Compound	Space group	System	observed	Method	Result
BSe	-	ultrathin sheet	-	PET-OMAD-S+D3(BJ) (machine-learned potential)	formation energy -0.07 eV per atom
Nb<sub>2</sub>Se<sub>3</sub>	P2<sub>1</sub>/m, no. 11	-	volume = 20.02 Å³/atom (diffraction)	PET-MAD-S 1.6 (machine-learned potential)	volume 20.9 Å³ per atom